crystal & space group & case & experiment & theory & remark & result \\
\hline
ScInS$_{3}$ & Fddd, No. 70 & temperature: 300 & - & Boltzmann equation in r²SCAN+rVV10 & - & Tr(κ$_{L}$)/3 at 300 K from DFT (r2SCAN) and the Boltzmann transport equation 2.07 W m-1 K-1; mean relative phonon linewidth at 300 K (BTE, r2SCAN) 3.50 %; off-diagonal share of the lattice thermal conductivity at 300 K from r2SCAN Boltzmann transport 16.07 % \\
Ba$_{3}$Ir$_{2}$O$_{9}$ & R-3c, No. 167 & temperature: 100, grain: 150 & - & DFT-r2SCAN & - & τ$_{4ph}$⁻¹/τ$_{tot}$⁻¹ for heat-carrying modes (r2SCAN-BTE, T = 100 K) 3.0 %; cutoff MFP giving half of the total lattice thermal conductivity at 100 K by the BTE with the r2SCAN meta-GGA 58.1 nm \\
rhombohedral BiFeO$_{3}$(10-14) & - & - & - & DFT-r2SCAN & - & surface energy σ 0.97 J/m² \\
ScWO$_{4}$ & Cmmm, No. 65 & temperature: 300, mass of: W, mass: 98.0 & - & Boltzmann equation in r²SCAN+U, with W's mass set to 98 & without scattering by spins & κ$_{ph}$ along b (300 K, Peierls–Boltzmann equation, r²SCAN+U, mass substitution on one element) 15.23 W m-1 K-1; c-axis lattice thermal conductivity at 300 K from the Boltzmann transport equation in r2SCAN+U with the atomic mass of one element modified 31.82 W m-1 K-1 \\
Th$_{2}$NiC$_{2}$ & I4/mmm, No. 139 & - & - & isotropic Eliashberg theory in PBEsol & - & isotropic Eliashberg T$_{c}$ 0.0 K \\
quadruple perovskite SrCu$_{3}$Ru$_{4}$O$_{12}$ & - & - & - & DFT-r2SCAN & - & ⟨ε$_{2}$^inter⟩ (λ = 800–2500 nm) 9.7; ⟨σ$_{abs}$⟩/V over the 700–1350 nm band for a small sphere in H₂O 14.1 μm² per μm³; ⟨σ$_{abs}$⟩/V over the 400–700 nm band for a small sphere in H₂O 15.8 μm² per μm³ \\
HfTi$_{2}$P & Cmcm, No. 63 & - & - & DFT-r2SCAN & - & Drude plasma frequency calculated with r2SCAN 2.82 eV; electrical resistivity of a square nanowire 8 nm wide at 300 K (r2SCAN) 39.0 μΩ-cm; electrical resistivity due to phonon scattering at 77 K, calculated with Ziman's formula and the r2SCAN functional 4.83 μΩ-cm; r2SCAN Drude scattering time τ at 300 K 15.0 fs; phonon-limited temperature coefficient of resistivity α (r2SCAN, 300 K) 0.387 % per K; ρ$_{max}$/ρ$_{min}$ over crystal directions in r2SCAN 2.41 \\
Sr3GeO & Pnma & - & - & an independent-particle absorption spectrum (r²SCAN, shifted to HSE06's gap) & - & computed energy of the absorption threshold above the fundamental gap 0.05 eV; 589 nm birefringence 0.075; refractive index n (λ = 589 nm) 3.52 \\
Heusler MgPd$_{2}$Sb & - & - & - & DFT-r2SCAN & - & mass density 8.72 g/cm^3; energy above the lowest-energy combination of other phases 31 meV atom⁻¹; crystal binding energy relative to isolated atoms 3.71 eV/atom; density of states at the Fermi level 0.30 per eV per atom \\
Sc$_{3}$NiSi$_{3}$ & C2/m, No. 12 & - & - & r²SCAN with the coupling to phonons & - & Sommerfeld coefficient γ (r2SCAN, SOC-corrected where applicable) 9.96 mJ/(mol K²) \\
wurtzite GaP & - & - & GaP (F-43m): volume = 20.24 Å³/atom (diffraction) & DFT-r2SCAN & - & average volume per atom 20.3 Å³/atom \\
β-MoB$_{2}$ & - & - & density = 7.12 g/cm³ (rhomb); MoB2 (hexagonal, P6/mmm): cohesive energy = 6.55 eV per atom (atomization energy from thermochemical data at 298 K) & DFT-r2SCAN & - & mass density 7.13 g/cm^3; energy above the lowest-energy combination of other phases -50 meV atom⁻¹; crystal binding energy relative to isolated atoms 6.43 eV/atom; density of states at the Fermi level 0.31 per eV per atom \\
Sr$_{2}$PtAs$_{2}$ & Immm, No. 71 & - & - & DFT-r2SCAN & - & shear modulus of elasticity 30 GPa; Young modulus 77 GPa \\
InSn$_{2}$Te$_{3}$ & P-3m1, No. 164 & - & - & DFT-PBEsol & - & B$_{0}$ 47 GPa \\
K$_{2}$Nb$_{3}$Cl$_{9}$ & C2/m, No. 12 & - & - & a calculation of effective masses (r²SCAN on HSE06's structure, without spin-orbit coupling) & - & electron DOS mass 21.27 m_0; valence-band DOS effective mass 8.61 m_0; average effective mass of holes 13.53 m_0; minimum energy separation to the next conduction band for states near the CBM 0.00 eV; effective electron mass m$_{n}$* in the direction of lowest mass 25.71 m_0; heaviest principal electron mass 40.14 m_0 \\
BaSn$_{3}$S$_{4}$ & Pm, No. 6 & - & - & DFT-r2SCAN & - & formation enthalpy -0.96 eV/atom \\